DFT results

monticellite (CaMgSiO4) (space group Pnma) by HSE06 -> calculated band-gap energy 6.58 eV
La10Bi3Te3 (space group P-62m) by r2SCAN+rVV10 -> calculated band-gap energy 0.00 eV
AgGaGe2Se6 (space group Cc), As replacing Ge by the study of a defect in HSE06 (on r2SCAN+rVV10's structures) -> E_A − E_VBM of the defect (HSE06) 1.11 eV, distance of the deepest charge transition level from the closer band edge, calculated with HSE06 1.05 eV, dopant donor level below the CBM (HSE06) 1.05 eV
BaAuGa (space group P213) by r2SCAN+rVV10 -> modulus of rigidity 18 GPa, elastic modulus 48 GPa
Zr2Co2Pb (space group P4/mbm) by r²SCAN -> modulus of rigidity 67 GPa, elastic modulus 171 GPa
CdHf2N3 (space group Pnma), (001) slab by r²SCAN -> surface formation energy 0.83 J m⁻²
trirutile NiTa2O6 by HSE06 -> calculated minimum vertical gap between the valence and conduction bands 4.52 eV, density 8.43 g cm⁻³, formation energy with respect to competing phases -35 meV/atom
Co3CuN (space group Pm-3m) by r²SCAN -> K_0 214 GPa
Y5S7 (space group C2/m), (31-1) surface by r2SCAN+rVV10 -> work function Φ 2.89 eV
HfZr3Si2 (space group Fmm2) by r2SCAN+rVV10 -> volume 19.0 Å3/atom
Cu2As2O7 (space group C2/c) by r²SCAN -> magnetic moment 0.00 μ_B/atom
1T-PtSe2 (space group P-3m1) by r2SCAN+D4 -> sliding energy barrier 3.18 meV Å⁻²
Zn3In2Te6 (space group C2) by HSE06 -> calculated band-gap energy 1.78 eV
L12 ScPt3 (space group Pm-3m) by r²SCAN -> modulus of rigidity 97 GPa, elastic modulus 254 GPa
Sc2Ge (space group Pnma) by r²SCAN -> average formation energy E_f for a vacancy set 1.51 eV
Y5W2O12 (space group C2/m) by r2SCAN+rVV10 -> volume 13.1 Å3/atom
Sr3FeRhO6 (space group R-3c) by r²SCAN -> volume 13.2 Å3/atom
RhW23N48 (space group C222) by r²SCAN -> formation energy per atom -0.21 eV atom⁻¹
SiSe (space group Pnma), (011) slab by r2SCAN+rVV10 -> semi-local DFT ionization potential (IP) 4.69 eV, electron affinity (semilocal DFT) 4.27 eV
C4N6 (space group Cmce) by HSE06 -> calculated band-gap energy 3.10 eV
Sc2CuSe (space group Cmcm) by r²SCAN -> formation energy per atom -1.03 eV atom⁻¹
KLaTiO4 (space group P4/nmm) by HSE06 -> calculated band-gap energy 4.14 eV [experiment: band gap = 4.09 eV (powder)]
Zr3AsTe3 (space group P21/m), (100) surface by PBEsol -> surface formation energy 0.44 J m⁻²
Mg3Rh4As (space group I4/mmm) by r²SCAN -> K_0 151 GPa